First-principles data

MgRuGa (Pmmm), (100) in-plane biaxial strain of +2.4% / vdW-DF-C09 (remark: without LO-TO splitting) / highest phonon wavenumber at q = 0 (without LO–TO splitting) 300 cm^-1
ScSI (R-3m) / rev-vdW-DF2 (remark: without LO-TO splitting) / highest phonon wavenumber at q = 0 (without LO–TO splitting) 311 cm^-1
AcHgO6I (P312), (0001) in-plane biaxial strain of -3% / HSE06 / theoretical minimum direct band gap 3.310 eV
MgCdPt2O6 (R3) / MACE-MPA-0+D3(BJ) (machine-learned potential) / elastic tensor component C44 67.50 GPa / ν (Hill average) 0.355 / longitudinal wave speed cL in a polycrystal 5.269 km s⁻¹ / polycrystalline transverse sound velocity 2.498 km s⁻¹ / Debye temperature derived from elastic moduli 372.2 K
Mg2SSe (P-4m2) / M05 / theoretical Eg 5.3 eV
WPd2Ag (P4/mmm), (001) in-plane biaxial strain of +1.5% / PBEsol / minimum optical phonon frequency ω_min at the Γ point (imaginary modes negative) 96.36 cm^-1
Ni5Pb (Cmmm), on the lattice of Ni5Ge / PBEsol+DMFT / theoretical Eg 0.0 eV
CaNi2Al (R-3m) / PBEsol / Debye temperature derived from elastic moduli 365.7 K
TaOsP (P-62m) / r²SCAN / average volume per atom 14 Å3/atom
ordered LaSb0.25As0.75 (Pm-3m) / SCAN (remark: doubtful: it includes the strain energy of another functional's geometry) / excess enthalpy over a mechanical mixture of Fm-3m LaSb and Fm-3m LaAs 37.16 meV/atom
Sr4SnPbO8 (C2/m), with the lattice vectors of Sr4TiSnO8 / SG4 / theoretical Eg 2.6 eV
Y2AlGaW2O12 (P-3), with the lattice vectors of Sc2AlGaW2O12 / HSE06 / theoretical minimum direct band gap 4.873 eV
IrRhCuGa (F-43m) / HSE06 / minimum optical phonon frequency ω_min at the Γ point (imaginary modes negative) 157.1 cm^-1
Mg3GaN (Pm-3m) / PBEsol / E_f -0.4 eV atom⁻¹
GaAl2PN2 (P3m1) / PBEsol / average volume per atom 14 Å3/atom
LaRuNiP2 (I-4m2) / MACE-MPA-0 (machine-learned potential) / E_f -1.0 eV atom⁻¹
Sr2PCl (R-3m), with the lattice vectors of Ba2PCl / HSE06@PBE / theoretical Eg 2.3 eV
BaNi2P2 (I4/mmm), +3.6% biaxial strain in the (001) plane, other dimensions held / vdW-DF3-opt1 / DOS within ~0.2 eV of EF 0.719 states/eV per atom / elastic strain energy 24.37 meV/atom / average in-plane normal stress (+ tensile, − compressive) 5.804 GPa
MgLaPdSi2 (F222) / PBEsol / DOS within ~0.4 eV of EF 0.269 states/eV per atom
CsVOBrCl3 (P1), (100) in-plane biaxial strain of +2% / N12-SX / theoretical Eg 2.2 eV
RuCuZn (P4/nmm) / LAK (remark: doubtful: it includes the strain energy of another functional's geometry) / E_f -0.1 eV atom⁻¹
InGa5As5Sb (P3m1) / r²SCAN (remark: without LO-TO splitting) / highest phonon wavenumber at q = 0 (without LO–TO splitting) 268 cm^-1
YTiInAl (P4mm) / r2SCAN+D3(BJ)-ATM (remark: not the ground state) / E_f -0.4 eV atom⁻¹
27R-silicon carbide, ε_[1-100] = +3%, uniaxial / r²SCAN / theoretical minimum direct band gap 3.502 eV [measured: unstrained SiC (3C, F-43m): smallest direct gap 6.0 eV (298 K)]
ordered In3Se1.5S0.5 (Pm) / r²SCAN / E_f -0.5 eV atom⁻¹
TaGe2 (I4/mmm) / HSE06 / average volume per atom 16 Å3/atom [measured: TaGe2 (P6222): volume 15.79 Å³/atom (diffraction)]
Ba3SrO4 (Cmmm) / MS0 / E_f -2.8 eV atom⁻¹
SnSTe (C2/m), +0.8% biaxial strain in the (100) plane / r2SCAN+rVV10 / DOS within ~0.2 eV of EF 0.155 states/eV per atom / elastic strain energy 1.134 meV/atom / average in-plane normal stress (+ tensile, − compressive) 0.812 GPa
CdAlSbSe (R3m), -3.6% biaxial strain in the (0001) plane / r²SCAN / strain perpendicular to the (0001) plane 2.394 %
BeSeO4 (I-4) / PBEsol / bulk modulus K 30 GPa
NiAs-type IrSn (P63/mmc) / optB88-vdW / average volume per atom 20 Å3/atom [measured: volume 19.05 Å³/atom (diffraction)]
PtGaGe (F-43m) / PET-OMAD-S (machine-learned potential) (remark: without LO-TO splitting) / highest phonon wavenumber at q = 0 (without LO–TO splitting) 166 cm^-1